Computed values

Within DFT (r2SCAN), LaAuN (P4/nmm) is found to have a calculated electronic band gap of 0.00 eV.
Ca$_2$OTe (P4/nmm, tetragonal) was studied in hybrid DFT (HSE06), where its calculated electronic band gap equals 2.78 eV.
Within GW (G0W0 from PBEsol), Sr$_2$Zn$_3$CdO$_6$ (C2, monoclinic) (constrained to the Ba$_2$Zn$_3$CdO$_6$ lattice) is found to have a calculated electronic band gap of 1.85 eV.
ordered KTe$_{0.5}$Se$_{1.5}$ (Cc, monoclinic) (constrained to the K$_2$TeS$_3$ lattice) was studied in DFT (r2SCAN), where its calculated electronic band gap equals 2.27 eV.
Within DD-RSH-CAM, Sr$_2$HfS$_4$ (Pbam, orthorhombic) is found to have a calculated electronic band gap of 2.92 eV.
Within optB88-vdW, Hf$_2$RuCu (Fm$\bar{3}$m, cubic) (-1.6% [110] uniaxial strain) is found to have a calculated electronic band gap of 0.00 eV.
KAgC2 (P4/mmm) (-1.5% biaxial strain in the (110) plane) was studied in HISS, where its calculated electronic band gap equals 3.66 eV.
BaZnOSe (P6$_3$mc, hexagonal) (constrained to the BaZnOS lattice) was studied in SCAN+rVV10, where its calculated electronic band gap equals 2.77 eV.
PdNi$_2$InSb (P3m1, trigonal) (pressurized to 5 GPa) was studied in hybrid DFT (HSE06), where its calculated electronic band gap equals 0.00 eV.
rock-salt ZnO (Fm-3m) (-0.5% uniaxial strain along [001]) was studied in TPSS, where its calculated electronic band gap equals 0.84 eV. As measured, unstrained ZnO (hexagonal, P63mc) has a band gap of 3.3 eV.
Within HSE06+D3, CuC$_2$NH$_2$I (P$\bar{1}$, triclinic) is found to have a calculated electronic band gap of 1.94 eV.
Within rev-vdW-DF2, Rb$_3$AgTe (P6$_3$/m, hexagonal) (constrained to the Cs$_3$AgTe lattice) is found to have a calculated electronic band gap of 0.00 eV.
wolframite-type ScNbO4 (P2/c) was studied in hybrid DFT (HSE06), where its calculated electronic band gap equals 5.14 eV. Measurements on it find a band gap of 4.8 eV (monoclinic wolframite-type, powder, UV-vis diffuse reflectance).
MgLa$_2$ (C2/c, monoclinic) was studied in hybrid DFT (HSE06), where its calculated electronic band gap equals 0.00 eV.
Zr$_2$PdN (P6$_3$/mmc, hexagonal) was studied in MS2, where its calculated electronic band gap equals 0.00 eV.
Ti$_3$SnO$_8$ (C222, orthorhombic) was studied in PBE0, where its calculated electronic band gap equals 4.81 eV.
MnCrB$_2$ (Amm2, orthorhombic) was studied in OFR2, where its calculated electronic band gap equals 0.00 eV.
CdZn4Se4Te (R3m) (at 2 GPa) was studied in r²SCANh+SOC, where its calculated electronic band gap equals 0.52 eV.
Within DFT-PBEsol, BaPdInAl (R3m, rhombohedral) is found to have a calculated electronic band gap of 0.00 eV.
Within hybrid DFT (HSE06), MgPt$_5$ (Cmmm, orthorhombic) is found to have a calculated electronic band gap of 0.00 eV.
Within hybrid DFT (HSE06), BeCd2Hg2Te5 (P1) is found to have a calculated electronic band gap of 1.27 eV.
Within CAM-B3LYP, ordered Cd$_{0.25}$Zn$_{0.75}$Te (P$\bar{4}$m2, tetragonal) (+0.8% equibiaxial strain in (001)) is found to have a calculated electronic band gap of 4.33 eV.
Within hybrid DFT (HSE06), FeZn3Te4 (P-42m) (remark: doubtful) is found to have a calculated electronic band gap of 2.03 eV.
Bi$_2$O$_2$ClI (P4mm, tetragonal) was studied in HSE12s, where its calculated electronic band gap equals 2.28 eV. Measurements on Bi2O2ClI (alloy, P4/nmm) find a band gap of 1.86 eV (optical absorption edge).
Within AM05, Tl2Ga2AlN5 (R3m) is found to have a calculated electronic band gap of 0.00 eV.
Ru$_2$Ga$_2$Ge (P$\bar{3}$m1, trigonal) was studied in hybrid DFT (HSE06), where its calculated electronic band gap equals 0.00 eV.
Ba2InGaO5 (Ima2) was studied in DSH, where its calculated electronic band gap equals 4.24 eV.
Within hybrid DFT (HSE06), InAsO$_4$ (I4$_1$/a, tetragonal) (constrained to the BiAsO$_4$ lattice) is found to have a calculated electronic band gap of 2.10 eV.
Cd3MgSTe3 (R3m) was studied in HSEsol, where its calculated electronic band gap equals 1.23 eV.
VAg$_4$ (Fmmm, orthorhombic) was studied in hybrid DFT (HSE06), where its calculated electronic band gap equals 0.00 eV.
Within hybrid DFT (HSE06), BaPdSiGe₂ (I4mm) (+2% biaxial strain in the (100) plane) is found to have a calculated electronic band gap of 0.00 eV.
Within r²SCAN+rVV10, Pb4Cd2S3Se3 (C2/m) is found to have a calculated electronic band gap of 0.86 eV.